Benchmark for CsCdInTe3 (C2/c)

Density. Calculations give 5.12 g/cm³ with r²SCAN+rVV10. In the lab it is 5.195 g/cm³ (monoclinic).

Band gap. Calculations give 1.51 eV with r²SCAN with spin-orbit coupling, on the r²SCAN+rVV10 structure, 1.28 eV with vdW-DF-cx, 1.26 eV with DFT (PBEsol), 1.01 eV with rVV10, 1.68 eV with DFT (r2SCAN), 0.81 eV with vdW-DF2, 1.75 eV with HLE17, on the r²SCAN+rVV10 structure, 2.70 eV with PBE0, 2.43 eV with GLLB-SC, on the r²SCAN+rVV10 structure, 1.82 eV with HSE06 with spin-orbit coupling, on the r²SCAN+rVV10 structure, 2.59 eV with G0W0@r²SCAN, on the r²SCAN+rVV10 structure, 1.73 eV with r²SCAN+rVV10, 2.04 eV with hybrid DFT (HSE06) and 1.19 eV with DFT (PBE). Measurements give 1.78 eV (monoclinic).

Volume. Calculations give 40.18 Å³/atom with vdW-DF3-opt2, 40.14 Å³/atom with r²SCAN+rVV10, 44.82 Å³/atom with revPBE, 39.62 Å³/atom with DFT (PBEsol), 41.39 Å³/atom with DFT (r2SCAN), 45.52 Å³/atom with RPBE, 41.39 Å³/atom with PBE0, 40.77 Å³/atom with r²SCAN0, 41.53 Å³/atom with hybrid DFT (HSE06), 42.52 Å³/atom with DFT (PBE), 41.51 Å³/atom with rVV10, 40.1 Å³/atom with PBE+D3, 40.89 Å³/atom with SCAN and 40.92 Å³/atom with AM05. Experiment gives 39.58 Å³/atom (293 K, diffraction).